Calculated properties

With DFT-HSE06, we obtain for the (100) facet of NiVSi [Pnma, orthorhombic] (14.8 Å thick film) an E_vac − EF of 4.80 eV.
Calculations on the Ru_Hf defect in scheelite hafnium germanate (12.5% Ru-doped) with DFT-PBEsol yield a total spin moment ms of the cell of 2 μ_B.
Calculations on Ge₃C₅ [Cm, monoclinic] with TPSS yield an electron band mass of 0.46 m_0.
With r²SCAN+rVV10, we obtain for FeAl [Pm-3m] a mean density of states in a window of roughly ±0.4 eV centred on EF of 1.030 states/eV per atom, a spin polarization near the Fermi level of -78.85 % and a maximum local spin moment of 0.863 μ_B. Measurements on it find an ordered moment of 0 μB (for Fe).
Calculations on BiSn₃Cu₂Au₂ [P3m1, trigonal] with DFT-PBEsol yield a C33 of 160.8 GPa, a C44 of 37.78 GPa, a Poisson's ratio from the Hill-averaged bulk and shear moduli of 0.356, a polycrystalline P-wave velocity of 3.440 km s⁻¹, a transverse acoustic velocity vT in polycrystalline form of 1.625 km s⁻¹ and a ΘD (elastic) of 197.1 K.
Calculations on the (110) facet of GaInPd₂ [P4/mmm, tetragonal] (6.5 Å thick film) with DFT-PBEsol yield a specific surface energy of 1.06 J/m2.
Calculations on Ba substituting for Sr in SrNi2Si2N [I4/mmm] (1 in 5) with SOGGA11 (remark: doubtful: it includes the strain energy of another functional's geometry) yield a ΔE_sub of 0.18 eV.
With DFT-r2SCAN, we obtain for the (112̄0) facet of Cu₄Ag₂Ni [R3m, rhombohedral] (4.0 Å thick film) a maximum local spin moment of 0.777 μ_B.